Calculated properties

Crystal & Space group & System & Theory & Remark & Result & lab value \\
\hline
rock-salt GaP & Fm-3m & - & GFN1-xTB (tight binding) & - & VRH shear modulus G 36.44 GPa; E_Hill 94.98 GPa; ΔE relative to Pa-3 180.3 meV atom⁻¹ & GaP (F-43m): shear modulus = 56.5 GPa; GaP (zincblende, F-43m): Young's modulus = 142.9 GPa (isotropic polycrystal average) \\
strontium aluminum niobate & P4/mmm & (001) biaxial strain, ε = +1.6% & LDA & - & calculated min. direct gap 1.078 eV & - \\
HfZrH4 & R-3m & - & TPSS & - & electronic density of states near the Fermi level (within about 0.4 eV) 0.280 states/eV per atom & - \\
magnesium germanium phosphide & Pna2_1 & - & BLYP+D3 & - & formation energy per atom -0.52 eV/atom & - \\
palladium monogermanide & P6_3/mmc & - & MS2 & - & electronic density of states near the Fermi level (within about 0.2 eV) 0.512 states/eV per atom & - \\
SrLiSn & P6_3/mmc & (0001) biaxial strain, ε = +1.5% & PBEsol & doubtful & electronic density of states near the Fermi level (within about 0.4 eV) 0.210 states/eV per atom & - \\
PbGdV2O5 & P4/mmm & - & CHGNet 0.3.0 (machine-learned potential) & - & lowest optical phonon frequency at Γ (imaginary shown as negative) -134.2 cm-1 & - \\
Li2SO3 & Cc & - & LDA & - & compression modulus 63 GPa & - \\
zincblende zinc(II) selenide & - & (001) biaxial strain, ε = +1% & PET-OMat-S+D3(BJ) (machine-learned potential) & - & V/N 22.8 Å³/atom & unstrained ZnSe (F-43m): volume = 22.55 Å³/atom (diffraction) \\
InGaSeTe & Cm & +1.5% (100) biaxial strain, out-of-plane dimension fixed & PET-OMAD-S+D3(BJ) (machine-learned potential) & - & total energy per atom referenced to zero strain 3.431 meV atom⁻¹; mean in-plane stress (negative in compression) 1.292 GPa & - \\
rutile stannic oxide & P4_2/mnm & (001) biaxial strain, ε = +0.8% & LDA & - & V/N 11.9 Å³/atom & unstrained SnO2 (P42/mnm): volume = 11.91 Å³/atom (diffraction) \\
AlInAs2 & P3m1 & - & MACE-MPA-0 (machine-learned potential) & - & formation energy per atom -0.15 eV/atom & - \\
WAl & P4/mmm & - & PBEsol & - & V/N 15.2 Å³/atom & - \\
Sn9Si3O16 & C222 & - & PET-MAD-S 1.6 (machine-learned potential) & - & V/N 14.4 Å³/atom & - \\
NbMoN2 & P-3m1 & - & PBEsol & - & formation energy per atom -0.93 eV/atom & - \\
Zn2In3AlO8 & R-3m & - & PBE & - & electron band mass 0.22 m0 & - \\